## orthorhombic AgBeF₃ [Cmc2₁, No. 36]
HSE06 results
theoretical direct band gap: 3.88 eV

## triclinic Li₂(NH₃)CN₂ [P1, No. 1]
r2SCAN+D4 results
average volume per atom: 11 Å^3/atom

## rhombohedral RbCd₄Bi₂As [R-3m, No. 166]
r2SCAN+rVV10 results
net magnetic moment μ: 0.0 μ_B/atom

## orthorhombic K₂Li₂GeSe₄ [C222, No. 21]
r²SCAN results
net magnetic moment μ: 0.0 μ_B/atom

## Ge2SiO6 [P312]
r2SCAN+rVV10 results
formation energy: -2.1 eV per atom

## monoclinic Li₂ZnAl₂O₅ [Cc, No. 9]
PBEsol results
average volume per atom: 10 Å^3/atom

## zinc-blende HgSe
r2SCAN+rVV10 results
net magnetic moment μ: 0.0 μ_B/atom

## CsZnScS3 [Cmcm]
r2SCAN+rVV10 results
formation energy: -1.7 eV per atom

## α-HIO₃
r2SCAN+D4 results
average volume per atom: 12 Å^3/atom
expt.: volume = 12.63 Å³/atom (diffraction)

## tetragonal SnI₂Cl₆ [I4/m, No. 87]
optB86b-vdW results
net magnetic moment μ: 0.0 μ_B/atom

## tetragonal ordered CaMg₀.₅Cd₀.₅ [P4/mmm, No. 123], compare: mixture
RPBE results
RPBE equilibrium volume: 31.21 Å^3/atom
RPBE enthalpy of formation ΔH_f at 0 K: -0.207 eV per atom

## hexagonal RbMgHF₂ [P6₃/mmc, No. 194]
the Bethe-Salpeter equation (on r2SCAN's bands) results
total oscillator strength per unit volume of the lowest-energy bright exciton: 6.98 per nm³
E(S_1) − E(T_1): 542.2 meV
f_osc (first bright exciton, optimal polarization): 10.5 per nm³
S_1 exciton binding energy (BSE): 1.288 eV
splitting between the lowest singlet and the lowest bright exciton: 317 meV
energy of the first non-dark singlet exciton relative to the lowest singlet: 317 meV

## rhombohedral NaPa₃O₈ [R-3m, No. 166]
optB86b-vdW results
theoretical direct band gap: 2.25 eV

## orthorhombic PtCuB [Cmmm, No. 65]
a learned potential, which relaxed it where DFT didn't results
volume from machine-learning force field relaxation without DFT refinement: 12.90 Å^3/atom
MLFF formation energy at the MLFF-optimized geometry: 0.030 eV per atom
MLIP E_hull (MLIP-relaxed structure): 184 meV/atom

## orthorhombic CsGe₂SiP₃ [Pmc2₁, No. 26]
r2SCAN+rVV10 results
crystallographic density D_x: 3.49 g/cm^3
energy relative to competing phases: 18 meV/atom
cohesion energy: 3.79 eV per atom

## TiMoBe4 [F-43m]
PBEsol results
average volume per atom: 10 Å^3/atom

## rhombohedral Sr₂Pt [R-3m, No. 166], wavelength: 633, thickness: 10
PBEsol, from the optical spectrum results
free-carrier plasma frequency ω_p: 2.62 eV

## tetragonal YRu₂As₂ [I4/mmm, No. 139], wavelength: 633, thickness: 10
PBEsol results
CIELAB yellow-blue coordinate b*: 0.00
C*_ab: 1
solar absorption efficiency of a flat surface: 48 %
visible light transmittance of a film 10 nm thick: 27 %
hyperbolic bandwidth: 0.00 eV
reflectance contrast between polarisations at 633 nm: 8 points

## orthorhombic BiOF [Pbcm, No. 57]
HSE06 results
theoretical electronic band gap: 4.4 eV
expt.: BiOF (P4/nmm): band gap = 3.4 eV

## rhombohedral Pd₄Ga₃Si [R3, No. 146]
r2SCAN+rVV10 results
average volume per atom: 14 Å^3/atom

## orthorhombic La₂YbRu₂ [Cmmm, No. 65]
PBE results
average volume per atom: 26 Å^3/atom

## hexagonal SrBrCl [P-62m, No. 189]
r²SCAN results
crystallographic density D_x: 4.08 g/cm^3
cohesion energy: 4.12 eV per atom

## Cd3I4Br2 [Pmmn]
r2SCAN, of the electrons alone, at long wavelengths results
birefringence δ: 0.134
refractive index: 2.123

## trigonal NaSnSbS₃ [P3m1, No. 156]
PBE results
formation energy: -0.6 eV per atom

## HfN [P63/mmc]
r²SCAN results
crystallographic density D_x: 13.55 g/cm^3
energy relative to competing phases: 152 meV/atom
cohesion energy: 7.34 eV per atom
density of states at the Fermi energy: 0.17 per eV per atom
expt.: HfN (Fm-3m): density = 14 g/cm³ (theoretical density); HfN (NaCl type, Fm-3m): cohesive energy = 8.03 eV per atom

## orthorhombic Ca₃Au₄Ga₇ [Immm, No. 71]
r²SCAN results
crystallographic density D_x: 8.49 g/cm^3
energy relative to competing phases: 42 meV/atom
cohesion energy: 3.40 eV per atom
density of states at the Fermi energy: 0.33 per eV per atom

## cubic ordered Ba₀.₅Sr₀.₅NbO₃ [Fm-3m, No. 225], wavelength: 633, thickness: 10
PBEsol results
CIELAB yellow-blue coordinate b*: 23
C*_ab: 70
solar absorption efficiency of a flat surface: 39 %
visible light transmittance of a film 10 nm thick: 95 %
hyperbolic bandwidth: 0.00 eV
reflectance contrast between polarisations at 633 nm: 0 points

## TiPdCu4 [F-43m]
r²SCAN results
net magnetic moment μ: 0.0 μ_B/atom

## orthorhombic Na₂Si₂Se₅ [Cmcm, No. 63]
r2SCAN+rVV10 results
net magnetic moment μ: 0.0 μ_B/atom

## orthorhombic ordered CrSI₀.₅Br₀.₅ [Pmm2, No. 25]
r2SCAN+rVV10 results
formation energy: -1.0 eV per atom

## rhombohedral Pt₄PbSb₇ [R3, No. 146]
isotropic Eliashberg theory in r2SCAN results
superconducting critical temperature T_c (isotropic Migdal–Eliashberg, r2SCAN): 0.0 K

## Cs3In5Ga4 [I-4m2]
r²SCAN results
net magnetic moment μ: 0.0 μ_B/atom